Calculated properties

- SnHfO$_{4}$ (I4$_{1}$/a): optB88-vdW harmonic mean of the directional hole effective masses 2.261 m_e
- W3ZrSi5 (Cm): r2SCAN mean Zr-site bond distance (CN = 4) 2.595 angstrom
- MgCd$_{5}$S$_{3}$Se$_{3}$ (P3m1): PBE effective mass of electrons 0.11 m_e
- LaY3O6 (R3), +1.2% biaxial strain in the (0001) plane: PBEsol lattice parameter along the a axis 5.928 angstrom, lattice parameter c 14.82 angstrom, density ρ 5.539 g/cm3, mean nearest-neighbour distance 2.255 angstrom, d$_{min}$(Y–first shell) 2.234 angstrom, longest Y–X distance (X = first-shell neighbor) 2.338 angstrom
- PrFeO$_{3}$ (Pnma): PBE+U mean atomic volume 12.3 Å³ per atom; vs expt.: volume = 11.90 Å³/atom (diffraction)
- LiAlSe2 (lithium aluminum diselenide) (R3m, rhombohedral): PBEsol harmonic mean of the directional hole effective masses 0.629 m_e
- Zr$_{2}$AlC MAX phase, under an applied pressure of 3 GPa: r2SCAN near-Fermi-level density of states (DOS, window half-width ≈ 0.2 eV) 0.305 states/eV per atom
- Ca2ScNbO6 (Pmm2): MACE-MPA-0 (machine-learned potential) lowest ω$_{opt}$(Γ) (< 0 if imaginary) 57.23 cm⁻¹
- AuAg (Pm-3m): PBE density ρ 13.96 g/cm3, mean nearest-neighbour distance 2.866 angstrom, lattice parameter along the a axis 3.310 angstrom, shortest distance between gold and a neighbouring atom 2.866 angstrom
- AgAlCl$_{4}$ (P$\bar{4}$2c): r2SCAN (remark: without LO-TO splitting) maximum zone-center phonon frequency (no LO-TO splitting) 509 cm⁻¹
- ordered Mg$_{0.25}$Zn$_{0.75}$Se (Cm): HSE06@PBE calculated bandgap energy 2.34 eV
- fluorite-type PtAl$_{2}$ (Fm$\bar{3}$m), biaxial ε$_{∥}$ = -1%, (001) plane: PBE (remark: without LO-TO splitting) maximum zone-center phonon frequency (no LO-TO splitting) 296 cm⁻¹
- In$_{2}$Ga$_{2}$AlSb$_{5}$ (R3m): PBEsol formation energy -0.08 eV per atom
- SbBN$_{2}$ (R3): r²SCAN+D3(BJ) mean atomic volume 15.6 Å³ per atom
- ordered Ge$_{0.5}$Si$_{0.5}$O$_{2}$ (Cmmm), strained +3.38% in shear between [001] and [100]: r2SCAN lowest ω$_{opt}$(Γ) (< 0 if imaginary) 193.7 cm⁻¹
- HfZrSi$_{2}$O$_{8}$ (I$\bar{4}$m2), ε_[100] = +1.2%, uniaxial: PET-MAD-S 1.6 (machine-learned potential) mean atomic volume 11.0 Å³ per atom
- WMoSe$_{3}$Te (P3m1), ε_[1$\bar{1}$00] = -3%, uniaxial: PBE+D3(BJ) lattice parameter along the a axis 3.264 angstrom, lattice parameter c 13.04 angstrom, density ρ 8.734 g/cm3, mean nearest-neighbour distance 2.546 angstrom, d$_{min}$(W–first shell) 2.517 angstrom, longest W–X distance (X = first-shell neighbor) 2.714 angstrom
- Al$_{8}$Te$_{2}$Se$_{3}$S$_{3}$ (Cm), biaxial ε$_{∥}$ = -2.25%, (100) plane: PET-OMAD-S+D3(BJ) (machine-learned potential) mean atomic volume 22.9 Å³ per atom
- InSe, sheet: PBE0@PBE EA 4.05 eV
- TiAl$_{2}$ (Cmmm), ε_[100] = +2.4%, uniaxial: optB88-vdW lowest ω$_{opt}$(Γ) (< 0 if imaginary) 189.9 cm⁻¹
- InAlO$_{3}$ (Pm$\bar{3}$m): vdW-DF-C09 (remark: doubtful) near-Fermi-level density of states (DOS, window half-width ≈ 0.2 eV) 0.267 states/eV per atom
- SnZn$_{3}$O$_{4}$ (P3m1): LAK (remark: doubtful: it includes the strain energy of another functional's geometry) formation energy -1.54 eV per atom
- InAgCu$_{2}$ (P$\bar{3}$m1): PBEsol (remark: without LO-TO splitting) maximum zone-center phonon frequency (no LO-TO splitting) 214 cm⁻¹
- CuO (P42/mmc): PBEsol lattice parameter along the a axis 2.905 angstrom, lattice parameter c 5.125 angstrom, density ρ 6.107 g/cm3, mean nearest-neighbour distance 1.937 angstrom, d$_{min}$(O–first shell) 1.937 angstrom, longest O–X distance (X = first-shell neighbor) 1.937 angstrom; vs expt.: CuO (tenorite, C2/c): density = 6.515 g/cm³ (from X-ray cell)